At the HSE06 with spin-orbit coupling level, BiGeTe3 (C2/m) shows a theoretical band gap of 0.25 eV. At the HSE06 level, Cs2MgTe2 (P4_2/mcm) shows a theoretical band gap of 2.99 eV. At the HSE06 level, R-manganese dioxide shows a theoretical band gap of 3.09 eV. Measurements on MnO2 (P42/mnm) find a band gap of 0.26 eV (powder). According to r2SCAN, SrYTe2 (R-3m) has a theoretical band gap of 0.00 eV.